First-principles data

## CGe3Si4 (Amm2)
HSE06 results
heat of formation: 0.3 eV per atom

## ordered In0.8Ga0.2As (Imm2)
HISS results
computed minimum direct energy gap: 0.795 eV
measured: In0.8Ga0.2As (alloy, F-43m): band gap 0.51 eV (film, 300 K, direct, epitaxial single crystal on (100) GaAs, n = 1e17 to 1e18 cm-3, electroreflectance)

## CoSi2Y (Cmcm), using the LaCoSi2 cell parameters
MS1 results
total magnetic moment per atom: 0.1 Bohr magnetons per atom

## GaHf2Sb3 (P-4m2)
SCAN results
remark: doubtful: it includes the strain energy of another functional's geometry
heat of formation: -0.5 eV per atom

## AgInS2 (P3m1)
r2SCAN results
crystal density: 4.787 g/cm³
nearest-neighbor distance averaged over all atoms: 2.461 Å
unit cell dimension a: 4.112 Å
c lattice constant: 6.793 Å
mean S-site bond distance (CN = 4): 2.531 Å
measured: AgInS2 (chalcopyrite, I-42d): density 4.97 g/cm³

## CoS (P6_3/mmc), using the TaS cell parameters
SevenNet-0 (machine-learned potential) results
remark: without LO-TO splitting
maximum zone-center phonon frequency (no LO-TO splitting): 126 1/cm

## Cu4Ga2NiPt5 (C2/m), under 4 GPa pressure
SOGGA results
average volume per atom: 13 A^3/atom

## Cd3CoFe2Rh3Sc3 (Imm2)
PET-OMat-S (machine-learned potential) results
heat of formation: -0.2 eV per atom

## ordered Zr0.25Ti0.75Si (Pm)
optB88-vdW results
mean density of states in a window of roughly ±0.2 eV centred on EF: 0.322 states/eV per atom

## Hg3Ga3TeSe2I3 (P31m)
PBEsol+D4 results
Hill shear modulus: 14.51 GPa
VRH-averaged elastic modulus E: 36.97 GPa
maximum phonon frequency at Γ (simulation cell): 261.1 1/cm
ΔE_mix vs. P3m1 HgGaTeI and P3m1 HgGaSeI: -0.209 meV/atom
Voigt-Reuss-Hill Poisson ratio ν_VRH: 0.274

## Hg3Zn2SeTe4 (R3m)
r2SCAN results
heat of formation: -0.3 eV per atom

## F6MoNaTl2 (Fm-3m)
HISS results
average volume per atom: 16 A^3/atom
measured: volume 16.17 Å³/atom (diffraction)

## BiIn2SbTe6 (Pm), (001) biaxial strain, ε = +3%
r2SCAN+D3(BJ) results
unit cell dimension a: 7.657 Å
cell parameter along the b axis: 4.429 Å
c lattice constant: 10.21 Å
crystal density: 6.586 g/cm³
nearest-neighbor distance averaged over all atoms: 2.985 Å
shortest In–neighbor distance in the first coordination shell: 2.910 Å

## AlAs5N3P3 (P3m1)
r2SCAN results
computed energy gap: 0.0 eV

## GeSi3V3W (Pm)
PBEsol results
softest optical mode frequency at q = 0 (negative if unstable): 112.4 1/cm
total EPC strength λ: 0.400
conduction-electron mean free path at 300 K: 5.005 nm

## ordered In0.5Al0.5N (R-3m)
PET-OMAD-S+D3(BJ) (machine-learned potential) results
average lattice thermal conductivity at 300 K: 15.21 W/m·K
phonon thermal conductivity perpendicular to the c-axis at 300 K: 15.61 W/m·K
lattice thermal conductivity in the c direction at 300 K: 14.42 W/m·K
isotopically pure lattice thermal conductivity κ_pure at 300 K, averaged over x, y and z: 15.23 W/m·K